MgCd5 [P-62m] | r²SCAN+D3(BJ) | density of states within about 0.2 eV of the Fermi level: 0.237 states/eV per atom
In4N2PSb [P3m1, trigonal] | r2SCAN | lattice constant a: 3.924 Å | density: 6.021 g/cm³ | mean distance to the nearest neighbour: 2.339 Å | shortest distance from In to its first shell of neighbours: 2.168 Å
α-cristobalite GeO2 [P41212], +2% biaxial strain in the (110) plane | LDA | volume: 14 Å³/atom; vs observed: unstrained GeO2 (P42/mnm): volume 9.26 Å³/atom (diffraction)
Si7C [Pm, monoclinic] | r2SCAN | volume: 17 Å³/atom
BaCuO4 [P-1, triclinic] | MS0 | volume: 15 Å³/atom
MgYAu2Cd2 [P-3m1, trigonal] | AM05 | volume: 21 Å³/atom
Rb2PdCd2Cl8 [C2/m, monoclinic] | r²SCAN+D3(BJ)-ATM | volume: 26 Å³/atom
MgCd2HgTe4 [Amm2, orthorhombic] | WC (remark: doubtful: it includes the strain energy of another functional's geometry) | energy of formation: -0.4 eV/atom
InGaN2 [Cm, monoclinic] | GFN1-xTB (tight binding) | energy of mixing from InN and GaN in the P63mc structure: -55.49 meV/atom
Au2ZnGa2 [P-3m1, trigonal] | MACE-MPA-0 (machine-learned potential) | elastic constant C44: 12.38 GPa | Poisson's ratio (Hill average): 0.419 | longitudinal speed of sound in a polycrystal: 2.805 km/s | transverse speed of sound in a polycrystal: 1.049 km/s | elastic Debye temperature: 133.7 K
InAlO3 [R3m, rhombohedral] | LDA (remark: doubtful: it includes the strain energy of another functional's geometry) | energy of formation: -2.6 eV/atom
MgCuAgSiSe4 [I-4, tetragonal] | HISS | longitudinal speed of sound in a polycrystal: 4.298 km/s | transverse speed of sound in a polycrystal: 2.131 km/s | elastic Debye temperature: 248.6 K
Ga3AlN2Sb2 [Cmm2, orthorhombic] | HSE06 | lowest optical phonon at the zone centre (negative if imaginary): -207.1 cm⁻¹
PtNiGe [P4/nmm, tetragonal] | PBEsol | resistivity times mean free path, ρλ (in the basal plane): 26.39 10⁻¹⁶ Ω m² | resistivity times mean free path, ρλ (along c): 35.68 10⁻¹⁶ Ω m² | Poisson's ratio (Hill average): 0.407 | longitudinal speed of sound in a polycrystal: 4.439 km/s | transverse speed of sound in a polycrystal: 1.760 km/s | elastic Debye temperature: 249.8 K
KInO2 [R-3m], on the lattice of KLuO2 | B3LYP | calculated band gap: 3.5 eV
Cu2In3 [P-3m1, trigonal], with the lattice vectors of Pd2In3 | r²SCAN+SOC | density of states within about 0.2 eV of the Fermi level: 0.386 states/eV per atom